Simulation summary

CePt4Be4 (space group P42/nmc) was studied in r2SCAN (remark: the magnetic order is undecided), where its net moment equals 0.00 μB per atom.
Within r²SCAN+U+rVV10, OsFeCl8 (space group Immm) is found to have a net moment of 0.00 μB per atom.
Co3U (space group Pm-3m) was studied in r2SCAN, where its energy of formation equals -0.07 eV per atom.
Within r2SCAN, Co3Y2 (space group Cmce) is found to have an energy of formation of -0.11 eV per atom.
Ca2LiH4 (space group I4/mmm) was studied in r2SCAN, where its energy of formation equals -0.47 eV per atom.
Within r2SCAN, Na2C2 (space group P21/c) is found to have a volume of 18.0 Å³ per atom. Measurements on Na2C2 (I41/acd) find a volume of 18.29 Å³/atom (diffraction).
Within PBE, TmIrPtSi2 (space group P4/nmm) is found to have a density of 12.11 g/cm³ and a states at Fermi level of 0.30 per eV per atom.
PdBa2O2 (space group I4/mmm) was studied in HSE06, where its net moment equals 0.00 μB per atom.
Cu2IO6 (space group P2_12_12) was studied in r2SCAN, where its volume equals 10.6 Å³ per atom.
Within r2SCAN, K2TaNbSe6 (space group Cm) is found to have a net moment of 0.00 μB per atom.
MgYKCl6 (space group P312) was studied in r2SCAN, where its calculated least direct gap equals 5.84 eV.
UCa3O6 (space group P2_1/c) was studied in r2SCAN, where its density equals 5.34 g/cm³, its energy above competing phases equals 25 meV/atom and its cohesive energy equals 6.27 eV/atom.